First-principles data

- C2H8AuBrN4S2 in C2/c: r²SCAN+rVV10 EFG tensor eigenvalue Vzz for Au -56.1 ×10²¹ V/m², EFG asymmetry (Au) 0.54, absolute value of eQV_zz/h at the gold nucleus 742 MHz, highest zero-field quadrupole resonance frequency of the Au nuclei 389 MHz, EFG tensor eigenvalue Vzz for C 3.17 ×10²¹ V/m², EFG asymmetry (C) 0.12
- BCaCo₂Ga₂ in P4/mmm, no. 123: r²SCAN with spin–orbit coupling μ_orb of Co (spins ∥ c) 0.016 Bohr magnetons, μ_orb of B (spins ∥ c) -0.004 Bohr magnetons
- In₂MoO₆ in P4₂/mnm, no. 136, vanadium substitutional on In: r²SCAN with HSE06 band edges (remark: further charges may be stable; Its formation energy is below zero at every Fermi level, so either the crystal takes up this defect in bulk, or a competing phase that would limit it isn't listed) E_CBM - E(2+/+) 0.16 eV
- Zr2Ir2Au in P4/mbm, 193Ir Mössbauer spectrum: r²SCAN nuclear quadrupole splitting of Ir 2.08 mm/s, EFG tensor eigenvalue Vzz for Ir 13.4 ×10²¹ V/m², EFG asymmetry (Ir) 0.24
- Mn2TiSi in P4/mmm: r²SCAN elastic stiffness C33 142 GPa
- hexagonal Li2O2 in P63/mmc: r²SCAN electron polaron effective mass 2.6 mₑ
- PtAu2Sn4 in C2/m: r²SCAN EFG tensor eigenvalue Vzz for Pt -5.69 ×10²¹ V/m², EFG asymmetry (Pt) 0.21, EFG tensor eigenvalue Vzz for Au -10.1 ×10²¹ V/m², EFG asymmetry (Au) 0.18, absolute value of eQV_zz/h at the gold nucleus 133 MHz, highest zero-field quadrupole resonance frequency of the Au nuclei 66.9 MHz
- AgLi₂NpSe₄ in P2/m, no. 10: r²SCAN 4d orbital population per Ag atom (occupied states) 9.7, silver 4d band centre (filled states only, Fermi level at zero) -3.85 eV, 6d orbital population per Np atom (occupied states) 2.3, 5f orbital population per Np atom (occupied states) 4.0, neptunium 5f band centre (filled states only, Fermi level at zero) -1.10 eV, 4p orbital population per Se atom (occupied states) 4.7
- BBa₃O₃P in P6₃/mmc, no. 194, La substitutional on Ba, 2b site (0, 0, 0.25): r²SCAN with HSE06 band edges (remark: further charges may be stable) E(+/0) - E_VBM 2.21 eV
- CuRbSe₃Zr in Cmcm, no. 63, based on the r²SCAN-rVV10 crystal structure: G0W0 from r²SCAN, plus r²SCAN's shift by spin-orbit coupling computed smallest direct gap 1.13 eV [measured: band gap 0.95 eV (diffuse reflectance)]
- BaBiF6 in P42/mcm: r²SCAN 5p orbital population per Ba atom (occupied states) 5.9, occupied Ba 5p band center relative to the valence band maximum -10.25 eV, 6s orbital population per Bi atom (occupied states) 1.5, occupied Bi 6s band center relative to the valence band maximum -7.78 eV, 6p orbital population per Bi atom (occupied states) 0.9, occupied Bi 6p band center relative to the valence band maximum -4.76 eV
- CoFeHf₂In₂Ir₂ in P4̄m2, no. 115: r²SCAN Fe spin moment magnitude (with SOC) 2.58 Bohr magnetons, Co spin moment magnitude (with SOC) 1.61 Bohr magnetons, total spin moment (SOC included) 0.82 μB per formula unit
- AlCrO₆V₂ in R3, no. 146: GW (G0W0 from r²SCAN) computed smallest direct gap 0.89 eV, computed energy gap including spin-orbit interaction 0.82 eV, Z factor at the valence band edge 0.58, quasiparticle renormalization factor Z at the CBM 0.58
- Mg₈PtSi₂ in C2/m, no. 12: r²SCAN EFG tensor eigenvalue Vzz for Pt 11.5 ×10²¹ V/m², EFG asymmetry (Pt) 1
- Cl₈OsZn₂ in P1̄, no. 2: r²SCAN+rVV10 shifted to the HSE06 gap static refractive index n(0) 2.12, electronic contribution to the dielectric constant 4.53, optical constant n at 589 nm 1.69, optical anisotropy Δn in the long-wavelength limit 0.360, optical anisotropy Δn (589 nm) 1.443, lowest photon energy with direct absorption coefficient α_dir ≥ 1 μm⁻¹ 1.72 eV
- Co₂Ga₅Zr in I4/mmm, no. 139: r²SCAN with spin–orbit coupling μ_orb of Zr (spins ∥ c) 0.002 Bohr magnetons, μ_orb of Co (spins ∥ c) 0.019 Bohr magnetons, Zr orbital magnetic moment (spin quantization axis along a) 0.000 Bohr magnetons, Co orbital magnetic moment (spin quantization axis along a) 0.018 Bohr magnetons
- Cu₂Ga₂S₃Te in C2, no. 5, N substitutional on S, 2b site (0, 0.78, 0.5): DD-RSH-CAM E(0/-) - E_VBM 0.84 eV, E_CBM - E(0/-) 1.39 eV
- In₄IrY in Cmcm, no. 63: r²SCAN EFG tensor eigenvalue Vzz for Ir 9.29 ×10²¹ V/m², EFG asymmetry (Ir) 0.23, absolute value of eQV_zz/h at the iridium nucleus 183 MHz, highest zero-field quadrupole resonance frequency of the Ir nuclei 92.5 MHz
- Ca₂NbO₄ in Pbam, no. 55: r²SCAN EFG tensor eigenvalue Vzz for Nb -4.06 ×10²¹ V/m², EFG asymmetry (Nb) 0.90, absolute value of eQV_zz/h at the niobium nucleus 31.4 MHz, highest zero-field quadrupole resonance frequency of the Nb nuclei 4.87 MHz
- W3Ni on amorphous SiO2: r²SCAN (remark: a learned potential made the glass) ideal work of separation with unrelaxed surfaces 1.340 J/m^2
- Sr8AuIn2 in C2/m: r²SCAN N(EF) 0.61 per eV per atom, bare linear specific-heat coefficient γb 15.7 mJ/(mol K²)
- beta-HfMo₂O₈, Al substitutional on Hf, Δμ at the growth limit of lowest defect ΔHf: r²SCAN with HSE06 band edges formation energy with the Fermi level at midgap 2.71 eV
- C₁₀H₈MnO₆ in C2/c, no. 15: r²SCAN with spin–orbit coupling anisotropy constant K 0.0063 MJ/m³, E_MCA 0.010 meV per magnetic atom
- C₂WY in Pnma, no. 62, conduction electrons: r²SCAN with spin–orbit coupling (remark: The undoped crystal's own electrons and holes change the coefficient by 10 μV/K or more up to 10²¹ per cm³ at 300 K, up to 10²¹ at 600 K and up to 10²¹ at 900 K, and the second set's often at heavier doping and lower temperature too. Those values, of which some even have their sign reversed, hang on the overlap, and on giving electrons and holes the same relaxation time. r2SCAN can close a real gap. HSE06 gives these bands no gap) S at carrier concentration 1e+18 cm⁻³ and T = 600 K -1 μV/K, S at carrier concentration 1e+19 cm⁻³ and T = 600 K -1 μV/K, S at carrier concentration 1e+20 cm⁻³ and T = 600 K -1 μV/K, S at carrier concentration 1e+21 cm⁻³ and T = 600 K 0 μV/K